Within PBEsol, YCoIr4 (Cmmm) (at 10 GPa) is found to have a density of states within about 0.2 eV of the Fermi energy of 1.272 states/eV per atom.
PbGeSeO6 (P312) (-1.5% uniaxial strain along [0001]) was studied in LDA, where its strain-induced change in total energy equals 1.248 meV atom⁻¹ and its uniaxial stress σ (positive in tension) equals -1.827 GPa.
ε-Fe was studied in PBEsol+DMFT, where its largest long-lived d-shell local moment in the paramagnetic state equals 0.325 μB, its max. d-shell μ_inst equals 1.855 μB and its m*/m_band equals 1.548.
C16H11BrO (P21/c) (at 1 GPa) was studied in HSE06+D3, where its cell volume per atom equals 9.8 Å^3/atom. Experiment gives C16H11BrO (P21/c) at ambient pressure a volume of 10.64 Å³/atom (153 K, diffraction).
Within PBEsol, Cs2PdSe2 (Immm) is found to have a mh* (harmonic average over directions) of 1.029 m₀.
Within PET-OMat-S (machine-learned potential), In3GaNAs3 (R3m) (at 4 GPa) is found to have a cell volume per atom of 23.5 Å^3/atom.
SrGaAlS4 (P4/nbm) was studied in r²SCAN+D3(BJ)-ATM, where its formation energy from the elements equals -1.59 eV per atom.
Within r2SCAN, α-NbPt3 (+0.5% biaxial strain in the (100) plane) is found to have a lattice parameter a of 4.571 Å, a b-axis length of 5.600 Å, a c of 4.923 Å, a crystallographic density Dx of 17.87 g/cm³, a mean nearest-neighbour distance of 2.783 Å and a shortest center-to-vertex distance in the Pt coordination polyhedron of 2.769 Å. In the lab, NbPt3 (Pmmn) shows a = 4.564, b = 5.534 Å (cell quoted from ICSD 645212, on the paper's own axes).